formula	symmetry	case	functional	remark	theoretical largest energy gap near the Fermi level [eV]	theoretical energy gap between occupied and unoccupied states [eV]	experimental value
pyrargyrite Ag3SbS3	R3c	-	DFT-PBEsol	-	0.412	0.412	band gap 1.91 eV (single crystal, 300 K, optical absorption edge)
coesite (O₂Si)	C2/c	-	DFT (LDA)	-	5.665	5.665	O2Si (hexagonal, P3121): band gap 8.9 eV (direct)
ordered Ge₀.₅Si₂.₅N₄	R3̄m	-	HSE03	-	3.448	3.448	-
BrGe₂P	-	nanosheet	DFT-PBEsol	-	1.099	1.099	-
ordered Mg₀.₅Zn₀.₅Se	R3m	-	DFT-HSE06	-	2.769	2.769	-
ordered Hf₀.₅Zr₀.₅O₂	P2₁/m	-	DFT-PBEsol	-	4.184	4.184	-
O₅Ta₂	Cmmm	point defect N_{O} (site 3 of 3), 10% N	DFT (LDA)	-	1.296	0.655	undoped O5Ta2 (phase not stated): band gap 3.9 eV
As₂B₃Sb	Imm2	-	DFT-PBE	doubtful: the k-points may have missed a band edge, or a crossing of bands	0.898	0.898	-